crystal	space group	system	functional	remark	result	measured
In₂TeSe	-	2D slab	r²SCAN	-	computed bandgap 1.58 eV	-
Hf₃Ta₂Se₈Te₂	P3m1	-	GGA-PBEsol	-	density of states N(E) averaged over approximately E_F ± 0.4 eV 0.376 states/eV per atom	-
GdNd2Co3Al	Cmcm	-	PBE+U	-	V/N 20.3 Å3/atom	-
W₂MoSi₆	C222	uniaxial strain ε = -1.5% along [001]	HSE	-	computed minimum direct band gap 0.900 eV	-
YGa₂	P6/mmm	uniaxial strain ε = -3% along [0001]	r²SCAN	doubtful: two programs disagree under PBEsol	E_strain 7.713 meV per atom; uniaxial stress (tension positive) -3.642 GPa	-
LiAg₃Cl₂Br₂	P4mm	uniaxial strain ε = -1% along [100]	PET-OMAD-S (machine-learned potential)	-	V/N 21.1 Å3/atom	-
W₄Se₅Te₃	Cm	-	rev-vdW-DF2	doubtful: it includes the strain energy of another functional's geometry	formation energy -0.28 eV per atom	-
BP (boron phosphide)	Fm-3m	-	GFN1-xTB (tight binding)	-	V/N 10.6 Å3/atom	BP (F-43m): volume 11.68 Å³/atom (diffraction)
Y₃GaO₆	Cmc2₁	uniaxial strain ε = +0.5% along [001]	MACE-MPA-0+D3(BJ) (machine-learned potential)	-	E_strain 0.252 meV per atom; uniaxial stress (tension positive) 1.201 GPa	-
VPdSi	P-62m	-	vdW-DF-C09	not the ground state; doubtful: it includes the strain energy of another functional's geometry	formation energy -0.45 eV per atom	-
Hf₃TiO₈	P2/m	at a pressure of 1.5 GPa	GGA-PBE	-	computed minimum direct band gap 2.373 eV	-
CaCu₂O₄	I4₁/a	(001) in-plane biaxial strain of -3%	BLYP+D3	-	computed bandgap 0.63 eV	-